crystal & space group & case & theory & remark & result & measured \\
\hline
lithium niobium sulfide (LiNbS$_3$) & R3c, No. 161 & (11$\bar{2}$0) surface, 9.5 Å thick & SevenNet-l3i5 (machine-learned potential) & - & surface energy γ 0.27 J/m^2 & - \\
niobium arsenide (NbAs$_2$) & C2/m, No. 12 & (100) surface, 16.3 Å thick & PBEsol & - & surface energy γ 1.67 J/m^2 & - \\
zirconium sulfide (ZrS) & P4/nmm, No. 129 & (001) surface, 10.7 Å thick & PBEsol & - & DOS within ~0.2 eV of E$_F$ 0.575 states/eV per atom & - \\
α′-CoFe & - & substitutional copper on the cobalt site (Cu$_{Co}$), 1 out of 16 & PBEsol & - & energy of substitution 0.67 eV & - \\
B1 MgSe & - & - & LDA & - & bulk modulus B 70 GPa & bulk modulus = 62.8 GPa (powder, energy-dispersive X-ray diffraction under pressure) \\
magnesium aluminum antimonide (Mg$_4$AlSb) & R$\bar{3}$m, No. 166 & neutral vacant antimony site (Va$_{Sb}$), vs. pure elements, 24 atoms/cell & PBE+D3 & doubtful: it includes the strain energy of another functional's geometry & formation energy E$_f$ 2.45 eV & - \\
rock-salt MgO & - & neutral vacant magnesium site (Va$_{Mg}$), 32-site supercell, μ_O at the O-rich limit & rev-vdW-DF2 & - & formation energy E$_f$ 2.65 eV & - \\
tungsten tantalum oxide (WTaO$_4$) & P$\bar{4}$2$_1$m, No. 113 & - & PBE & - & cell volume per atom 11.7 Å³ per atom & - \\
NbWS$_2$TeSe & - & atomically thin sheet & PBEsol & doubtful & DOS within ~0.4 eV of E$_F$ 0.514 states/eV per atom & - \\
aluminum nitride (AlN) & - & (11$\bar{2}$0)-oriented film, ~8 Å thick & revTPSS & - & VBM depth below vacuum 5.65 eV & - \\
magnesium scandium gallium oxide (MgScGaO$_4$) & R3m, No. 160 & - & PBEsol & - & cell length a 3.299 Å; lattice parameter c 25.05 Å; crystallographic density D$_x$ 4.283 g/cm3; mean nearest-neighbour distance 1.971 Å; minimum interatomic distance 1.906 Å & - \\
hafnium manganese germanide (HfMnGe) & P$\bar{6}$2m, No. 189 & (10$\bar{1}$0) surface, 11.3 Å thick & r2SCAN & - & DOS within ~0.2 eV of E$_F$ 0.595 states/eV per atom; spin polarization around the Fermi energy -10.99 %; largest single-site spin moment (m$_{max}$) 3.362 μB & - \\
Re$_2$Mo$_2$S$_5$Se$_3$ & Pm, No. 6 & - & PBE+D3(BJ) & - & DOS within ~0.4 eV of E$_F$ 0.416 states/eV per atom; mixing energy relative to Mo$_4$S$_5$Se$_3$ and Re$_4$S$_5$Se$_3$ in the Pm structure 30.35 meV per atom & - \\
CaFI & P6$_3$/mmc, No. 194 & (11$\bar{2}$0) surface, 8.3 Å thick & r2SCAN+D3(BJ) & doubtful: it includes the strain energy of another functional's geometry & surface energy γ 0.21 J/m^2 & - \\
NbSiC$_2$ & R3m, No. 160 & - & PBEsol & - & cell volume per atom 12.1 Å³ per atom & - \\
cotunnite-type CaF$_2$ & - & (001) surface, 7.0 Å thick & PBEsol & - & mean nearest-neighbour distance 2.231 Å; distance between the top and bottom atomic planes of the slab 5.887 Å; minimum interatomic distance 2.186 Å & - \\
sinoite (Si$_2$N$_2$O) & - & (110) surface, 9.4 Å thick & r2SCAN & doubtful: it includes the strain energy of another functional's geometry & surface energy γ 2.03 J/m^2 & - \\
HfTiGe2O8 & Immm & neutral O vacancy (next to 2 Ge and 1 Ti), 36-atom cell, from the pure elements & PBEsol & - & formation energy E$_f$ 4.45 eV & - \\
magnesium tin zinc oxide (Mg$_2$SnZnO$_4$) & I4mm, No. 107 & (110) surface, 4.3 Å thick & PBE & doubtful: it includes the strain energy of another functional's geometry & surface energy γ 0.47 J/m^2 & - \\
copper selenide (CuSe$_2$) & Pnnm, No. 58 & (100) surface, 7.6 Å thick & PET-OMat-S (machine-learned potential) & - & surface energy γ 0.41 J/m^2 & - \\
GeSiO4 & C2221 & N substituting for O (site 1 of 2), 1 in 16 & PBE & - & energy of substitution 4.91 eV & - \\
LiAlSn2O6 & R3 & - & PBEsol & - & cell length a 5.195 Å; lattice parameter c 13.61 Å & - \\
C & Fd-3m & - & LDA & - & cell length a 3.538 Å & a = 3.56 Å (diamond) \\
C14 ZrAl2 & P63/mmc & Cd substituting for Al (site 1 of 2), 1 in 24 & r2SCAN & - & energy of substitution 0.90 eV & - \\